| formula | space group | case | experimental value | theory | remark | result |
|---|---|---|---|---|---|---|
| β-WB | Cmcm | +2.4% biaxial strain in the (001) plane | unstrained WB (I41/amd): volume 10.27 Å³/atom (diffraction) | PET-OMAD-S (machine-learned potential) | - | volume 10.5 Å3/atom |
| NaBaHgBi | F-43m | +0.5% biaxial strain in the (111) plane | - | LMBJ | - | electron effective mass 0.22 m_e |
| TaSnSe2 | P63/mmc | - | - | AM05 | - | ΔHf -0.65 eV atom⁻¹ |
| zinc blende mercury monoxide | - | - | - | hybrid DFT (HSE06) | doubtful: it includes the strain energy of another functional's geometry | relative energy (rocksalt phase = 0) -49.14 meV per atom |
| diarsenic tritelluride | C2/m | - | - | r²SCAN+D3(BJ) | doubtful: a label or description may not fit the structure that was computed | arithmetic mean of the Voigt and Reuss shear moduli 20.48 GPa; Hill-averaged Young's modulus 51.36 GPa |
| AlB2-type manganese diboride | - | +2.25% shear strain between [1-100] and [0001] | - | MACE-MPA-0 (machine-learned potential) | - | ΔE vs. the undeformed cell 2.165 meV per atom; shear stress τ 4.312 GPa |
| CrIBr2 | C2 | spins ferromagnetic | - | DFT (r2SCAN) | - | largest on-site spin moment 3.011 μB |
| HfSn4Se10 | P-3m1 | - | - | rev-vdW-DF2 | - | volume 26.1 Å3/atom |
| 2H-vanadium(IV) sulfide | - | - | - | r²SCAN+D3(BJ) | - | net spin moment 0.32 μ_B/atom |
| MgY2Ni4Ge3 | P-4m2 | - | - | OFR2 | doubtful: it includes the strain energy of another functional's geometry | ΔHf -0.63 eV atom⁻¹ |
| TaSi5CGe5 | P3m1 | - | - | GFN1-xTB (tight binding) | - | computed band gap 0.00 eV |
| BaYCu2Pb2 | P-3m1 | - | - | hybrid DFT (HSE06) | doubtful: it includes the strain energy of another functional's geometry | ΔHf -0.50 eV atom⁻¹ |
| Co3Ni | P4/mmm | - | - | hybrid DFT (HSE06) | - | computed band gap 0.00 eV |
| MgCdCo2Ni2In2 | P-4m2 | - | - | DFT (PBEsol) | - | net spin moment 0.12 μ_B/atom |
| SbOBr | P4/nmm | +1.5% biaxial strain in the (001) plane | - | r²SCAN+rVV10 | - | hole conductivity effective mass (directional harmonic mean) 0.737 m_e; ΔE vs. the undeformed cell 4.495 meV per atom; mean in-plane stress σ∥ (positive = tensile) 2.439 GPa |
| Ba2Au2Zn | C2/m | +1.6% biaxial strain in the (001) plane, other dimensions held | - | DFT (r2SCAN) | doubtful | ΔE vs. the undeformed cell 3.688 meV per atom |
| rock-salt CdS | Fm-3m | -4.5% biaxial strain in the (110) plane, other dimensions held | - | hybrid DFT (HSE06) | - | average nearest-neighbor distance 2.607 Å; shortest bond length from S to its first coordination sphere 2.607 Å; maximum first-shell S–neighbour separation r_max 2.669 Å |
| Mg2Hg2ZnTe5 | R3m | R3m order with 0% unlike pairs | - | r²SCANh | - | computed band gap 1.00 eV |
| Cd10SSeTe8 | C2/m | - | - | DFT (PBEsol) | - | ΔHf -0.28 eV atom⁻¹ |
| Y3MnO | P4/mbm | - | - | PBEsol+DMFT | - | largest persistent d-electron local moment in the paramagnet 3.544 μB; maximum equal-time d-shell moment 3.684 μB |
| La2Rh3Hg | R-3m | - | - | DFT (PBEsol) | without LO-TO splitting | highest-frequency Γ mode without LO–TO splitting 241 1/cm |
| W6SeS3 | Amm2 | - | - | rev-vdW-DF2 | doubtful: it includes the strain energy of another functional's geometry | ΔHf -0.05 eV atom⁻¹ |
| InGa4AlP6 | Pmm2 | +3% uniaxial strain along [001] | - | MGGAC | - | computed Eg (direct) 2.341 eV |
| Hf4ZrSnN8 | Amm2 | -2.4% uniaxial strain along [010] | - | hybrid DFT (HSE06) | - | computed band gap 0.85 eV |